Sb2Se3, sheet | PBE+SOC | calculated minimum direct band gap: 0.787 eV
ordered Hg0.25Zn0.75S (Pm, monoclinic), external pressure of 4.5 GPa | DFT (LDA) | calculated minimum direct band gap: 1.469 eV
ordered Sn0.1Ge0.9 (Imm2, orthorhombic) | DFT-PBE | mean atomic volume: 25 Å³ per atom
ordered Cd0.5Hg0.5S (P3m1, trigonal), -1% axial strain in the [0001] direction | Stillinger-Weber (force field) (remark: without LO-TO splitting) | highest Γ-point phonon frequency: 372 cm⁻¹
SrBi2O4, 2D sheet | HSE06@PBE | calculated electronic band gap: 4.1 eV
tin monoxide (Fm-3m, cubic) | DFT (LDA) | frequency of the highest optical mode at Γ in the computed cell: 312.7 cm⁻¹
B1 strontium telluride, -2.4% axial strain in the [001] direction | DFT-PBE | theoretical density: 4.789 g/cc | mean nearest-neighbor separation: 3.281 Å | smallest first-neighbour distance of strontium: 3.281 Å | d_max from Sr to its first coordination shell: 3.372 Å | mean transverse strain ε_trans: 0.314 % [lab value: unstrained SrTe (rock-salt, Fm-3m): density = 4.83 g/cm³]
In5GaN6 (P31m, trigonal) | PET-OMat-S+D3(BJ) (machine-learned potential) | mean atomic volume: 15 Å³ per atom
Pd3Zn3Al2 (Pmm2), at 3 GPa | DFT-PBE | D(EF): 0.291 states/eV per atom
LiVSe2 (R-3m, rhombohedral), external pressure of 6 GPa | hybrid DFT (HSE06) | max. atomic spin moment ms: 1.798 μB
TiCoGe (P-62m, hexagonal) | DFT-PBE | total magnetic moment per atom: 0.1 Bohr magnetons per atom
selenium (P3121, trigonal), -1.5% (0001) biaxial strain | PBE+D3(BJ) | ε⊥ (normal to the (0001) plane): 0.852 %
beta-lead fluoride, +3% biaxial strain parallel to (111), zero out-of-plane strain | DFT-PBEsol | energy difference ΔE with respect to the unstrained lattice: 14.41 meV per atom | ⟨σ∥⟩ (tension positive): 4.310 GPa
LaRu3As2 (P6/mmm, hexagonal), +1.6% (0001) biaxial strain | DFT-PBEsol | cell length a: 5.745 Å | c-axis lattice parameter: 3.655 Å | theoretical density: 9.410 g/cc | mean nearest-neighbor separation: 2.609 Å | smallest first-neighbour distance of lanthanum: 3.317 Å | d_max from La to its first coordination shell: 3.655 Å
HfZrN2 (P-6m2) | DFT-PBE | mean atomic volume: 12 Å³ per atom
ordered MnZr0.5Ti0.5O3 (R3, rhombohedral), +1.5% (0001) biaxial strain | DFT (LDA) | mean atomic volume: 11 Å³ per atom
ordered In0.5Al0.5Sn2O (P-6m2, hexagonal) | DFT-PBEsol | ΔHf: -0.4 eV per atom
trigonal magnesium antimonide, -1.5% (0001) biaxial strain | MACE-MPA-0+D3(BJ) (machine-learned potential) (remark: without LO-TO splitting) | highest Γ-point phonon frequency: 259 cm⁻¹
Hf2Zr2Se4Te3S, sheet, -1% uniaxial strain along a shortest lattice vector | DFT-PBEsol | energy difference ΔE with respect to the unstrained lattice: 0.807 meV per atom | σ2D (uniaxial, tensile positive): -0.613 N/m
ordered Sn0.5Si0.5O2 (Cmmm, orthorhombic), +1.2% (010) biaxial strain | DFT-PBEsol | mean atomic volume: 10 Å³ per atom
ordered PbZr0.5Ti0.5O3 (Pmm2, orthorhombic), +2.4% (010) biaxial strain | r2SCAN+rVV10 (remark: doubtful) | harmonic average of the effective mass of holes over crystal directions: 0.599 m_0
PbBi2Se4, 2D sheet, uniaxial ΔL/L0 = +2% along the in-plane direction orthogonal to a shortest lattice vector | DFT-PBEsol | ionization energy: 5.9 eV
TbMnHg3 (Pm-3m, cubic) | DFT-PBE | ΔHf: -0.2 eV per atom
KBa4P3O (I4/mcm) | revPBE+D3(BJ) (remark: doubtful: it includes the strain energy of another functional's geometry) | ΔHf: -1.3 eV per atom
Pb3ZrF10 (Pmmm) | PET-MAD-S 1.6 (machine-learned potential) | mean atomic volume: 14 Å³ per atom [lab value: Pb3ZrF10 (Cmcm): volume = 14.49 Å³/atom (diffraction)]
ZrTi3MoN5 (R3m), -1.6% biaxial strain in the (0001) plane | DFT-PBEsol | mean atomic volume: 10 Å³ per atom
CuAu-ordered GaP0.5As0.5 | DFT (r2SCAN) | single-crystal elastic constant C33: 127.5 GPa | single-crystal elastic constant C44: 69.78 GPa | Poisson's ratio (Hill): 0.225 | theoretical Vickers hardness (Hv, empirical model): 8.547 GPa | vL (polycrystal): 5.804 km/s | polycrystalline shear wave velocity: 3.456 km/s
Fe6Pd7In13 (R-3, rhombohedral) | DFT-PBE | cell length a: 16.85 Å | c-axis lattice parameter: 5.674 Å
TaNbN2 (P-6m2), +1.8% shear strain between [1-100] and [0001] | DFT-PBEsol | electronic density of states near the Fermi level (within about 0.2 eV): 0.191 states/eV per atom | average band velocity magnitude at EF: 4.573 10⁵ m/s | energy difference ΔE with respect to the unstrained lattice: 2.315 meV per atom | shear component of the stress tensor: 3.971 GPa
LaCuAl3 (I4mm, tetragonal) | PET-MAD-S 1.6 (machine-learned potential) | mean atomic volume: 20 Å³ per atom
rhombohedral yttrium oxyfluoride, initial structure: R-3m | HSE06@PBE | calculated minimum direct band gap: 6.786 eV [lab value: band gap = 7.2 eV (powder)]
MoReS4 (C2/m, monoclinic) | r2SCAN+D3(BJ) | mean atomic volume: 18 Å³ per atom